Simulation summary

Calculations on MgNaP (#129) (temperature: 300) with Boltzmann equation in PBEsol yield a directionally averaged phonon thermal conductivity at 300 K calculated with PBEsol of 2.27 W/m-K.
With hybrid DFT (HSE06), we obtain for AuGeAs2Te5 (P2/m) a calculated energy gap of 0.21 eV.
With DFT (r2SCAN), we obtain for Ta2Te6W (#156) a solar absorptivity of a planar surface of 64 %, a localized surface plasmon resonance quality factor −ε1/ε2 at 633 nm of 0.00, a R at 633 nm of 37 % and a light transmittance τv of a layer of thickness 10 nm under daylight illumination of 35 %.
With hybrid DFT (HSE06), we obtain for K2S2O7 (C2/m) a calculated minimum direct band gap of 7.22 eV.
Calculations on magnesium thiocyanate (Mg(SCN)2) (#12) with DFT (r2SCAN) yield a calculated minimum direct band gap of 4.79 eV.
With DFT (r2SCAN), we obtain for UBe14C8 (P-3m1) an average volume per atom of 7.4 Å^3/atom.
Calculations on P2Rh2Yb (#139) with DFT (r2SCAN) yield a crystal density of 9.59 g/cm^3, an energy above the lowest-energy combination of other phases of -26 meV/atom, a cohesive energy of 5.08 eV atom⁻¹ and a total DOS at the Fermi energy of 0.73 per eV per atom.
Calculations on BiCdClO2 (#11) with DFT (r2SCAN) yield a crystal density of 6.79 g/cm^3, an energy above the lowest-energy combination of other phases of -31 meV/atom and a cohesive energy of 3.45 eV atom⁻¹.
Calculations on CuPdSn2 (#164) with DFT (r2SCAN) yield a crystal density of 8.75 g/cm^3, a cohesive energy of 3.87 eV atom⁻¹ and a total DOS at the Fermi energy of 0.312 per eV per atom.
Calculations on LuPtSn (#62) with DFT (r2SCAN) yield a formation energy from the elements of -1.09 eV atom⁻¹.
Calculations on LiNbPd6 (#123) with DFT (r2SCAN) yield a crystal density of 10.30 g/cm^3, an energy above the lowest-energy combination of other phases of -3 meV/atom, a cohesive energy of 4.46 eV atom⁻¹ and a total DOS at the Fermi energy of 0.71 per eV per atom.
With PBE, from the Fermi surface, we obtain for TiFeSb (F-43m) an average plasma frequency of 2.76 eV.
With PBEsol, quasi-harmonic to first order, we obtain for NaHoIn6 (P4/mmm) a direction-averaged linear CTE at 300 K from PBEsol of 25.4 ppm/°C, a PBEsol Grüneisen parameter γ at 300 K of 2.03 and a (∂P/∂T)_V at 300 K from PBEsol of 3.45 MPa/K.
Calculations on La2N (#141) with isotropic Eliashberg theory in PBEsol yield a Tc (isotropic Migdal–Eliashberg) of 4.8 K.
Calculations on TlAg4Te3 (P4/mmm) with DFT-PBEsol yield a net magnetization of 0.00 Bohr magnetons per atom.
As measured, TaO2F (alloy, Pm-3m) has a static permittivity of 60 (film, impedance analyser). With DFT (r2SCAN), we obtain for tantalum dioxyfluoride (TaO2F) (#152) a low-frequency dielectric constant of 22.9.
With hybrid DFT (HSE06), we obtain for As2BaIn2 (#194) an average volume per atom of 30.3 Å^3/atom.
With hybrid DFT (HSE06), we obtain for Mo3S8Se2W2 (#156) a calculated energy gap of 1.09 eV.
With DFT (r2SCAN), we obtain for skutterudite LaRu4Sb12 an average volume per atom of 23.9 Å^3/atom.
With DFT (r2SCAN), we obtain for Ba2HgMg2 (#139) a formation energy from the elements of -0.13 eV atom⁻¹.
With DFT (r2SCAN), we obtain for silver aluminium sulfide (AgAlS2) (#166) a formation energy from the elements of -0.86 eV atom⁻¹.
Calculations on Li2O6TiW (#7) with DFT (r2SCAN) yield a crystal density of 5.65 g/cm^3, an energy above the lowest-energy combination of other phases of 27 meV/atom and a cohesive energy of 5.95 eV atom⁻¹.
Calculations on Cs3NbO4 (I-43m) (window: 120 400) with DFT-PBEsol yield a maximum phonon frequency ω_max at the Gamma point (no NAC) of 783 cm^-1.
With DFT (r2SCAN), we obtain for α-AsRh2 a solar absorptivity of a planar surface of 43 %, a localized surface plasmon resonance quality factor −ε1/ε2 at 633 nm of 0.00, a R at 633 nm of 49 % and a light transmittance τv of a layer of thickness 10 nm under daylight illumination of 26 %.